Simulation summary

Q: What does r²SCAN give for CsRb2LiBr4 (space group Cmcm)?
A: The non-SOC r2SCAN band gap is 4.86 eV.

Q: What does r²SCAN give for K3Tl2Br5 (space group C2/m, monoclinic)?
A: The non-SOC r2SCAN band gap is 4.00 eV.

Q: What does r²SCAN give for LuO(NO3) (space group Aem2)?
A: The non-SOC r2SCAN band gap is 3.15 eV.

Q: What does r²SCAN give for SrPtWO6 (space group P312)?
A: The non-SOC r2SCAN band gap is 2.22 eV.

Q: What does r²SCAN give for C10H6N2O4 (space group P-1, triclinic)?
A: The non-SOC r2SCAN band gap is 2.17 eV.

Q: What does r²SCAN give for CH4N3Rb (space group Pnma, orthorhombic)?
A: The non-SOC r2SCAN band gap is 4.63 eV.

Q: What does r²SCAN give for Sr2SnS4 (space group Pnma, orthorhombic)?
A: The non-SOC r2SCAN band gap is 2.93 eV.

Q: What does r²SCAN give for Hg2Sn3S8 (space group C2/m)?
A: The non-SOC r2SCAN band gap is 1.03 eV.

Task: estimate the r²SCAN result for TlPHSe3 (space group C2/m, monoclinic).
Answer: non-SOC r2SCAN band gap 1.22 eV

Q: What does r²SCAN give for Ba6P2NBr3 (space group C2/m)?
A: The non-SOC r2SCAN band gap is 1.46 eV.

Task: estimate the r²SCAN result for C12H8CuIN4 (space group P-1, triclinic).
Answer: non-SOC r2SCAN band gap 1.28 eV

Q: What does r²SCAN give for Na6OBr4 (space group R-3c)?
A: The non-SOC r2SCAN band gap is 2.43 eV.

Q: What does r²SCAN give for Cs2KNaS2 (space group Ibam, orthorhombic)?
A: The non-SOC r2SCAN band gap is 3.12 eV.

Task: estimate the r²SCAN result for AgBi3Se5 (space group C2/m, monoclinic).
Answer: non-SOC r2SCAN band gap 0.50 eV

Q: What does r²SCAN give for Na7O2I3 (space group Cmmm, orthorhombic)?
A: The non-SOC r2SCAN band gap is 2.69 eV.

In the lab, NaCuHfSe3 (P21/m) shows a band gap of 1.3 eV (powder, diffuse reflectance).
Task: estimate the r²SCAN result for NaCuHfSe3 (space group Pnma).
Answer: non-SOC r2SCAN band gap 0.59 eV

Task: estimate the r²SCAN result for Na2Al2As3 (space group P2_1/c, monoclinic).
Answer: non-SOC r2SCAN band gap 1.51 eV

Task: estimate the r²SCAN result for Rb2KSn2Cl7 (space group C2/m, monoclinic).
Answer: non-SOC r2SCAN band gap 3.02 eV

Task: estimate the r²SCAN result for YIn(PO4)2 (space group I-4m2, tetragonal).
Answer: non-SOC r2SCAN band gap 4.14 eV

Q: What does r²SCAN give for C20H22O6 (space group C2, monoclinic)?
A: The non-SOC r2SCAN band gap is 4.31 eV.

Q: What does r²SCAN give for C3H12GaP (space group P2_1/m, monoclinic)?
A: The non-SOC r2SCAN band gap is 5.35 eV.

Task: estimate the r²SCAN result for Rb6Pd2O5 (space group Cm, monoclinic).
Answer: non-SOC r2SCAN band gap 0.75 eV

Task: estimate the r²SCAN result for NaBa2NpO6 (space group C2/m).
Answer: non-SOC r2SCAN band gap 1.31 eV

Task: estimate the r²SCAN result for MgTa2(P2O7)3 (space group P2_1/c, monoclinic).
Answer: non-SOC r2SCAN band gap 4.16 eV